At the r²SCAN level, copper hafnium vanadium oxide (CuHfVO5) (space group P-1, #2) shows a volume of 13.7 Å³/atom.

At the r²SCAN level, the (110) face of vanadium oxide (VO) (space group Cmcm, #63) shows a surface energy of 1.72 J/m2.

According to r2SCAN+rVV10, ScGeIF5 (space group Cm, #8) has a magnetic moment of 0.00 μB/atom.

According to r²SCAN, ruthenium aluminum oxide (Ru34AlO2) (space group P-3m1, #164) has a volume of 13.1 Å³/atom.

At the r²SCAN level, the (110) face of iron germanide (Fe3Ge) (space group I4/mmm, #139) shows a work function of 3.98 eV.

According to r²SCAN, intermetallic K3Tl2Sn4 (space group Immm, #71) has a theoretical band gap of 0.62 eV.

At the r²SCAN level, GeTaN3 (space group R-3m, #166) shows a density of 7.83 g/cm³, an energy above competing phases of 116 meV/atom and a cohesive energy of 5.88 eV/atom.

At the r²SCAN level, TiWFe3Be (space group P63mc) shows a shear modulus of 100 GPa and a Young's modulus of 255 GPa.

At the r²SCAN level, barium copper selenide (Ba2Cu2Se3) (space group P4212, #90) shows a formation energy of -1.39 eV/atom.

At the r2SCAN+U level, CdFe4V2O12 (space group P63/mmc) shows a density of 4.53 g/cm³ and an energy above competing phases of 69 meV/atom.

At the r²SCAN level, strontium ruthenium oxide (Sr2Ru2O7) (space group Ima2, #46) shows a shear modulus of 81 GPa and a Young's modulus of 207 GPa.

According to r²SCAN, nickel molybdenum nitride (NiMo2N3) (space group P-31m, #162) has a volume of 9.6 Å³/atom.

According to GGA-PBEsol, the (001) face of strontium iron silicide (SrFe2Si2) (space group I4/mmm, #139) (spin-paired calculation) has a work function of 1.44 eV.

According to the RPA on the volume (on r2SCAN's orbitals), alpha-Li2O has a volume by the RPA of 7.93 Å³ per atom. In the lab, Li2O (Fm-3m) shows a volume of 8.19 Å³/atom (diffraction).

At the r²SCAN level, rhodium gold carbide (Rh5AuC4) (space group P-1, #2) (remark: the magnetic order is undecided) shows a largest atomic moment of 0.70 μB, a magnetisation of 0.05 T, a size of the spin polarisation at Fermi level of 1 % and a lead of parallel spins over the best other order of 0.0 meV per magnetic atom.

According to r²SCAN, the (111) face of iron tantalum oxide (Fe5Ta3O15) (space group C2/c, #15) has an ionization potential of 6.48 eV.

At the r2SCAN+rVV10 level, Hf3MoAs6 (space group Pmc21) shows a volume of 18.1 Å³/atom.

At the HSE level, Y8MnFe4Sc3O24 (space group Cc, #9) shows a mean altermagnetic splitting in HSE06 of 0.127 eV.

At the r²SCAN level, monazite-type CaSeO4 (space group P21/c, #14) shows a shear modulus of 34 GPa and a Young's modulus of 87 GPa.

At the HSE level, iron gallium oxide (Fe3GaO6) (space group P3, #143) shows a volume of 10.0 Å³/atom.

According to r²SCAN, intermetallic Ni4Pd5Au3 (space group P4/mmm, #123) has a volume of 14.2 Å³/atom.

At the r²SCAN level, the (110) surface of BaZrO3 (space group I4/mcm) shows a surface energy of 1.20 J/m2.

According to r2SCAN+D4, TeSe2 (space group P-3m1, #164) has a volume of 27.7 Å³/atom.

At the GGA-PBEsol level, tantalum rhenium carbide (Ta2ReC2) (space group I4/mmm, #139) shows a formation energy of -0.46 eV/atom.